{"formula": "tetragonal B1 N3 Zn3", "sg": "P4/mmm, no. 123", "xc": "AM05", "computed energy gap [eV]": 0.00}
{"formula": "monoclinic Ag1 Pb2 S4 Y1", "sg": "P2/m, no. 10", "xc": "PET-OMat-S (machine-learned potential)", "Voigt–Reuss–Hill shear modulus [GPa]": 23.14, "E_Hill [GPa]": 61.29, "Poisson's ratio (Voigt–Reuss–Hill average)": 0.325, "isotropic aggregate V_P [km s⁻¹]": 3.750, "transverse acoustic velocity v_T in polycrystalline form [km s⁻¹]": 1.911, "θ_D from elastic constants [K]": 220.3}
{"formula": "hexagonal C2 In1 Sc4 Sn1", "sg": "P-6m2, no. 187", "xc": "SevenNet-l3i5 (machine-learned potential)", "frequency of the lowest Γ-point optical mode (negative values denote imaginary frequencies) [cm-1]": 57.11}
{"formula": "tetragonal Cd1 O1", "sg": "I4/m, no. 87", "case": "+3.6% uniaxial strain along [100]", "xc": "HSE", "lattice parameter c [Å]": 3.698, "crystallographic density D_x [g/cc]": 5.491, "mean nearest-neighbour distance [Å]": 2.130, "shortest center-to-vertex distance in the Cd coordination polyhedron [Å]": 2.122, "longest Cd–neighbour distance in the first coordination sphere [Å]": 2.254, "average Poisson strain [%]": -1.556, "experiment": "unstrained Cd1 O1 (Fm-3m): density = 8.15 g/cm³ (293 K, crystalline)"}
{"formula": "tetragonal Ge2 La1 Pd1 Si1", "sg": "I4mm, no. 107", "xc": "MACE-MPA-0 (machine-learned potential)", "frequency of the lowest Γ-point optical mode (negative values denote imaginary frequencies) [cm-1]": 86.68}
{"formula": "cubic Cu4 Ni1 Zr1", "sg": "F-43m, no. 216", "xc": "EAM (force field)", "incompressibility [GPa]": 137}
{"formula": "monoclinic As4 Se3 Te3", "sg": "Cm, no. 8", "case": "-1% biaxial strain in the (100) plane", "xc": "rVV10", "remark": "without LO-TO splitting", "top zone-centre optical mode [cm-1]": 215}
{"formula": "tetragonal Al1 Re1 Sn1", "sg": "P4/nmm, no. 129", "xc": "GGA-PBEsol", "elastic constant C44 [GPa]": 137.6, "Poisson's ratio (Voigt–Reuss–Hill average)": 0.228, "isotropic aggregate V_P [km s⁻¹]": 5.301, "transverse acoustic velocity v_T in polycrystalline form [km s⁻¹]": 3.145, "θ_D from elastic constants [K]": 407.1}
{"formula": "cubic Al1 N4 Sc3", "sg": "Pm-3m, no. 221", "case": "-2.25% uniaxial strain along [001]", "xc": "B3LYP", "computed min. direct gap [eV]": 1.801}
{"formula": "hexagonal Au1 Pb1 Pr1", "sg": "P6_3mc, no. 186", "xc": "GGA-PBEsol", "crystallographic density D_x [g/cc]": 11.94, "mean nearest-neighbour distance [Å]": 2.942, "lattice parameter along the a axis [Å]": 4.796, "lattice parameter c [Å]": 7.607, "mean Pb-site bond distance (CN = 3) [Å]": 2.862}
{"formula": "trigonal C1 N5 V2 Zr4", "sg": "P3m1, no. 156", "xc": "SCAN", "remark": "doubtful: it includes the strain energy of another functional's geometry", "formation enthalpy [eV per atom]": -1.37}
{"formula": "cubic Al2 N1 Y6", "sg": "Fm-3m, no. 225", "xc": "GGA-PBEsol", "formation enthalpy [eV per atom]": -0.62}
{"formula": "Cd2HgZn2S5", "sg": "R3m", "xc": "GGA-PBEsol", "θ_D from elastic constants [K]": 237.8}
{"formula": "LaCuO2", "sg": "P63/mmc", "xc": "r2SCAN+D3(BJ)-ATM", "remark": "without LO-TO splitting", "top zone-centre optical mode [cm-1]": 715, "experiment": "LaCuO2 (3-layer polytype, R-3m): highest zone-centre phonon = 652 cm⁻¹ (powder, Raman)"}
{"formula": "cubic F6 Mn1 Nb1 Rb2", "sg": "Fm-3m, no. 225", "xc": "GGA-PBEsol", "formation enthalpy [eV per atom]": -2.38}
{"formula": "A15 V3Ir", "sg": "Pm-3n, no. 223", "case": "+0.75% shear strain between [001] and [110]", "xc": "GGA-PBEsol", "remark": "doubtful: the differences between the cells may be largely numerical noise or rounding; without LO-TO splitting", "top zone-centre optical mode [cm-1]": 334}